How well do first-principles methods describe CeRu2Si2 (I4/mmm)?

Lattice constant a: calculated: PBE+D3 4.158 Å; B3LYP 4.261 Å; PBE 4.198 Å; revPBE 4.215 Å; PBE0 4.208 Å; r2SCAN+rVV10 4.189 Å; HSE06 4.204 Å; HSEsol 4.177 Å; revPBE+D3 4.14 Å; vdW-DF-cx 4.169 Å; LDA 4.129 Å; r2SCAN 4.201 Å; PBEsol 4.154 Å; rev-vdW-DF2 4.187 Å | measured: 4.19 Å; 4.192 Å (ThCr2Si2 type); 4.197 Å (body-centred tetragonal ThCr2Si2 type, diffraction)
Volume: calculated: revPBE+D3 16.3 Å³/atom; OFR2 16.73 Å³/atom; PBE+D3 16.56 Å³/atom; PBEsol 16.56 Å³/atom; PBE 17.16 Å³/atom; rev-vdW-DF2 16.91 Å³/atom; RPBE 17.42 Å³/atom; revTPSS 16.62 Å³/atom; LDA 16.26 Å³/atom; r2SCAN 17.15 Å³/atom; BEEF-vdW 17.22 Å³/atom; HSE06 17.3 Å³/atom; r2SCAN+D3 16.87 Å³/atom; PBE0 17.33 Å³/atom | measured: 17.15 Å³/atom (diffraction)
C12: calculated: AM05 159 GPa; rev-vdW-DF2 147 GPa; OFR2 150 GPa; BLYP 103 GPa; rVV10 128 GPa; HSEsol 126 GPa; BEEF-vdW 130 GPa; LDA 170 GPa; vdW-DF-cx 155 GPa; optB88-vdW 138 GPa | measured: 67 GPa (tetragonal ThCr2Si2-type, 300 K, elastic constants reported in earlier work)
C11: calculated: vdW-DF-cx 256 GPa; AM05 261 GPa; LDA 268 GPa; BLYP 206 GPa; rev-vdW-DF2 250 GPa; BEEF-vdW 243 GPa; rVV10 239 GPa; OFR2 266 GPa; optB88-vdW 243 GPa; HSEsol 293 GPa | measured: 214.5 GPa (tetragonal ThCr2Si2-type, 300 K, elastic constants reported in earlier work)
Lattice constant c: calculated: LDA 9.533 Å; PBEsol 9.595 Å; SCAN 9.63 Å; BLYP 9.942 Å; vdW-DF2 9.995 Å; PBE 9.708 Å; rev-vdW-DF2 9.647 Å; BEEF-vdW 9.712 Å; revPBE+D3 9.513 Å; PBE0 9.789 Å; RPBE 9.774 Å; HSE06 9.792 Å; r2SCAN 9.716 Å; optB88-vdW 9.702 Å | measured: 9.794 Å (diffraction); 9.797 Å (body-centred tetragonal ThCr2Si2 type, diffraction); 9.78 Å
C13: calculated: rev-vdW-DF2 91 GPa; rVV10 83.6 GPa; HSEsol 70.5 GPa; OFR2 90.1 GPa; optB88-vdW 83.7 GPa; AM05 100 GPa; BEEF-vdW 82.1 GPa; LDA 104 GPa; BLYP 50.8 GPa; vdW-DF-cx 97.6 GPa | measured: 80.6 GPa (tetragonal ThCr2Si2-type, 300 K, elastic constants reported in earlier work)